We ran hybrid DFT (HSE06) on monoclinic SrCaAg4 (Cm) and found that its volume per atom is 25.2 Å³ per atom.

When CsRb3Te2 (P-4m2) is calculated with DFT (LDA), the volume per atom is 48.7 Å³ per atom.

We ran optB86b-vdW on tetragonal SrPdSn2Si (I4mm) and found that its volume per atom is 23.5 Å³ per atom.

When cubic FrCsAgInCl6 (F-43m) is calculated with DFT (PBEsol), the volume per atom is 28.2 Å³ per atom.

When NiSi (Pnma) is measured, the volume is 12.15 Å³/atom (diffraction). When tetragonal nickel monosilicide (P4/nmm) is calculated with hybrid DFT (HSE06), the volume per atom is 11.3 Å³ per atom.

We ran DFT (PBEsol) on orthorhombic WMo2Pt (Ama2) and found that its volume per atom is 15.3 Å³ per atom.

When trigonal HgCd5S3Se3 (P3m1) is calculated with PET-OMat-S+D3(BJ) (machine-learned potential), the volume per atom is 27.0 Å³ per atom.

When rhombohedral Ge9C (R3m) (+0.8% strain applied along the [0001] axis) is calculated with DFT (PBEsol), the volume per atom is 20.8 Å³ per atom.

When tetragonal Ag2InAuSn2 (P-4m2) is calculated with BLYP, the volume per atom is 26.7 Å³ per atom.

We ran vdW-DF3-opt2 on rhombohedral Ba2SrNb2O8 (R-3m) and found that its volume per atom is 16.9 Å³ per atom.

In experiments on CrSb2 (Pnnm), the volume is 22.59 Å³/atom (diffraction). We ran DFT (PBEsol) on tetragonal chromium diantimonide (I4/mcm) and found that its volume per atom is 19.4 Å³ per atom.

When BaRhGeSi2 (I4mm) is calculated with DFT (PBEsol), the volume per atom is 19.4 Å³ per atom.